tetragonal NiK2Cl4 (I4/mmm) by AM05 -> net magnetic moment 0.06 μB per atom
tetragonal Co2CaAsP (I4mm) by DFT-PBEsol -> volume 14.7 Å³ per atom
cubic IrFe4Ti (F-43m), +2.4% [001] uniaxial strain, lateral dimensions fixed by DFT-r2SCAN (remark: doubtful) -> net magnetic moment 1.71 μB per atom
orthorhombic gallium vanadate (GaVO4) (Cmcm), +0.75% axial strain in the [100] direction by DFT (LDA) -> calculated band gap 3.06 eV
FeRhPt (I4mm), +1.2% shear strain between [001] and [100] by MS-B86bl (remark: not the ground state) -> net magnetic moment 1.15 μB per atom
cubic SnIrRuMg (F-43m) by M06-SX -> volume 15.5 Å³ per atom
orthorhombic GaMnZr2Hf3Sb2 (Amm2), FM ordering by HSE03 -> volume 21.5 Å³ per atom
Ni3AgIn4 (Im-3m), +2.25% shear strain between [001] and [110] by DFT-PBEsol -> density of states within about 0.2 eV of the Fermi level 0.374 states/eV per atom, energy relative to the unstrained cell 1.188 meV/atom, shear stress 1.140 GPa
monoclinic C2H6Cd (P21/c), under an applied pressure of 1 GPa by vdW-DF -> mean electron effective mass 0.85 electron masses
Ni2Ge (P63/mmc) by PET-OMat-S (machine-learned potential) -> formation energy -0.28 eV per atom [expt.: Ni2Ge (Pnma): formation enthalpy = -110.1 kJ/mol, or -0.3804 eV/atom]
C4H4TlI3N2 (P-1) by rVV10 -> volume 20.2 Å³ per atom
cubic In2Ca6O (Fm-3m), (110) plane strained biaxially by -1% by HSE03 -> calculated band gap 0.00 eV
cubic AlMn4W (F-43m) by DFT-PBEsol -> volume 11.8 Å³ per atom
tetragonal Cu2PtSc2 (I4/mmm), -0.8% axial strain in the [110] direction by PET-OMat-S (machine-learned potential) -> volume 16.3 Å³ per atom
cubic Sn4LaCa (F-43m) by r²SCAN+SOC (remark: doubtful) -> density of states within about 0.2 eV of the Fermi level 0.647 states/eV per atom
δ-tungsten mononitride by DFT (LDA) -> volume 9.9 Å³ per atom [expt.: volume = 10.23 Å³/atom (diffraction)]
orthorhombic BaP2O4H4 (Ccce), +0.5% axial strain in the [001] direction by r²SCAN+D4 -> mean electron effective mass 0.72 electron masses
CaCoNi3O8 (R-3m) by CHGNet 0.3.0 (machine-learned potential) -> volume 11.7 Å³ per atom
triclinic C16H22Br6F2As2Sn (P-1) by rVV10 -> mean electron effective mass 1.59 electron masses
monoclinic NiCo8Ru2 (C2/m) by DFT-r2SCAN -> density 9.597 g/cm³, mean distance to the nearest neighbour 2.470 Å, lattice constant a 12.89 Å, lattice constant b 3.593 Å, lattice constant c 5.687 Å, β of the conventional cell 105.8 °
monoclinic GaAu6Ag2Sb (C2) by HISS -> volume 18.1 Å³ per atom
Hf3Zr2N4 (C2/m) by MACE-MPA-0 (machine-learned potential) -> formation energy -1.64 eV per atom
orthorhombic ZnHF (Pmn21), same cell size and shape as MgHF by LAK -> mean electron effective mass 0.36 electron masses
hexagonal CaSrNI (P63mc) by BEEF-vdW -> volume 25.8 Å³ per atom